Simulation summary

GGA-PBEsol gives Cs2AgVS4 [Fddd] a volume of 29.9 Å³ per atom. Measurements on it find a volume of 30.87 Å³/atom (diffraction).
PBE0 predicts that Al1 H1 Li1 O5 P1 [P-1] has a computed smallest valence-to-conduction band separation at the same k-point of 8.73 eV.
HSE06+D3 gives intermetallic TiFe [Pm-3m] a magnetization M of 0.30 μB per atom.
PBE+U predicts that Pb2VO2(SeO3)2Cl [P21] has an a of 8.601 Å, a lattice parameter b of 5.367 Å, a unit-cell parameter c of 11.022 Å and an angle between the a and c axes of 112.55 deg. In the lab, it shows a = 8.333, b = 5.317, c = 10.71 Å (single crystal, 293 K, single-crystal X-ray diffraction, on the paper's own axes).
r²SCAN predicts that half-Heusler HfNiSn [F-43m] has a second-order elastic constant C44 of 81.5 GPa and a second-order elastic constant C66 of 81.5 GPa.
B3LYP gives fersmite (CaNb2O6) an E_f of -3.17 eV/atom. Experimentally, it has a formation enthalpy of -2664 kJ/mol (powder, 298.15 K).
GGA-PBEsol predicts that hedenbergite (CaFeSi2O6) has a compression modulus of 118 GPa. When it is measured, the bulk modulus is 117 GPa (monoclinic clinopyroxene, single crystal, 300 K, single-crystal XRD in diamond anvil cell).
LDA predicts that gray As [R-3m] has an a of 3.759 Å and a unit-cell parameter c of 10.012 Å. In the lab, it shows a = 3.76, c = 10.457 Å (78 K, diffraction).
vdW-DF2 predicts that Cu1 La1 O1 Te1 [P4/nmm] has a computed smallest valence-to-conduction band separation at the same k-point of 1.37 eV. In the lab, it shows a band gap of 2.4 eV (powder, optical measurement).
GGA-PBE predicts that Cu2ZnSnS4 [I-4] has a volume of 20.5 Å³ per atom. Experiment gives Cu2ZnSnS4 (I-4) a volume of 20.02 Å³/atom (293 K, diffraction).
G0W0@r2SCAN gives Cs2 Ge3 Mg1 Se8 [P212121] (structure from r2SCAN with the rVV10 vdW correction) a computed smallest valence-to-conduction band separation at the same k-point of 3.07 eV. Experimentally, Cs2 Ge3 Mg1 Se8 (P212121) has a band gap of 2.04 eV (orthorhombic).
GGA-PBE gives AuGa2 [Fm-3m] a volume of 20.0 Å³ per atom. When it is measured, the volume is 18.57 Å³/atom (diffraction).
r²SCAN gives the gallium nitride GaN (remark: the highest of several in any direction) an ω_LO(q → 0) of 739 cm-1. Experimentally, it has a zone-centre LO phonon of 741 cm⁻¹ (E1, Raman).
QSGW gives alpha-GeSe [Pnma] (on the r2SCAN+rVV10 structure) a computed band gap E_g of 1.73 eV. Measurements on GeSe (Pnma) find a band gap of 1.08 eV (powder, optical reflectance).
rVV10 predicts that H1 I3 O9 Sr1 [P21/c] has an E_f of -0.99 eV/atom.
revPBE gives the cesium silver titanium sulfide Cs2Ag2TiS4 [P42/mcm] an a of 6.212 Å and a unit-cell parameter c of 14.357 Å. Experiment gives it a = 6.024, c = 13.566 Å (153 K, X-ray diffraction).
r2SCAN+D3 gives the cesium bismuth telluride CsBi4Te6 [C2/m] an a of 52.054 Å, a lattice parameter b of 4.398 Å, a unit-cell parameter c of 14.550 Å and an angle between the a and c axes of 101.15 deg. In the lab, it shows a = 51.92, b = 4.402, c = 14.512 Å (single crystal, 293 K, single-crystal X-ray diffraction, on the paper's own axes).
GGA-PBEsol gives spinel CdCr2O4 [Fd-3m] (on the r2SCAN+U structure) (remark: on the structure from r²SCAN+U) a clamped-ion dielectric permittivity ε(∞) of 6.58. In experiments on it, the electronic permittivity is 4.6 (cubic spinel, single crystal, infrared reflectivity fit).
vdW-DF-cx predicts that fluorite-type LuH2 [Fm-3m] has a v_L of 4.32 km s⁻¹, a transverse speed of sound of 2.53 km s⁻¹ and a θ_D of 382 K. In the lab, LuH2 (Fm-3m) shows a Debye temperature of 361 K.
r2SCAN+D3 gives the lithium barium gallium selenide LiBa4Ga5Se12 [P-421c] an a of 13.612 Å and a unit-cell parameter c of 6.522 Å. Experiment gives LiBa4Ga5Se12 (P-421c) a = 13.591, c = 6.515 Å (93 K, diffraction).
r²SCAN gives iridarsenite (IrAs2) a cohesive energy (E_c) of 4.84 eV/atom.
HSE06+D3 gives cubic perovskite RbCoF3 an E_f of -2.73 eV/atom.
vdW-DF-cx gives L12 NbRh3 a modulus of elasticity in shear (isotropic) of 163 GPa, an E_iso of 410 GPa, an effective isotropic Poisson ratio of 0.256, a second-order elastic constant C11 of 440 GPa, a second-order elastic constant C12 of 199 GPa and a second-order elastic constant C13 of 199 GPa.
r²SCAN gives B2 TlCl (structure from r2SCAN with the rVV10 vdW correction) a clamped-ion dielectric permittivity ε(∞) of 5.11. In experiments on it, the electronic permittivity is 5.1 (CsCl type, infrared reflectivity oscillator fit).
GGA-PBEsol predicts that La2 O6 S1 [C2/c] has an E_f of -2.81 eV/atom.
revPBE+D3 predicts that the sodium iron oxide NaFeO2 [Pna21] has a Fe spin moment of 3.25 μB. In the lab, it shows an ordered moment of 4.2 μB (β, for Fe, 290 K).
mTASK gives As2 K3 S8 Sm1 [C2/c] (structure from r2SCAN with the rVV10 vdW correction) (remark: 4f levels left out) a computed smallest valence-to-conduction band separation at the same k-point of 3.18 eV. Experimentally, it has a band gap of 2.2 eV (UV/vis/NIR spectroscopy).
optB86b-vdW gives H4 Mg10 O18 Si3 [Pnn2] a second-order elastic constant C33 of 272 GPa, a second-order elastic constant C44 of 87.1 GPa and a second-order elastic constant C66 of 86.5 GPa.
r2SCANh gives Fe1 Ge1 H6 O6 [P1] (remark: in the model cell's axes, which needn't be the real crystal's) a second-order elastic constant C11 of 166 GPa, a second-order elastic constant C12 of 38.7 GPa, a second-order elastic constant C13 of 42.4 GPa, a second-order elastic constant C33 of 181 GPa, a second-order elastic constant C44 of 40.0 GPa and a second-order elastic constant C66 of 43.0 GPa.
PBEsol-1/2 gives the rubidium indium sulfide RbInS2 [C2/c] (structure from r2SCAN with the rVV10 vdW correction) a computed band gap E_g of 3.44 eV.
HSE predicts that the barium samarium copper oxide BaSm2CuO5 [Pnma] (geometry optimized at the r²SCAN-D4 level) (remark: on the structure from r²SCAN+D4, of the electrons alone, at long wavelengths) has a n of 2.08 and a n_max − n_min of 0.0647.
HSE gives spinel ZnGa2O4 [Fd-3m] (remark: the highest polar mode's) a zone-centre transverse optical phonon frequency of 556 cm-1.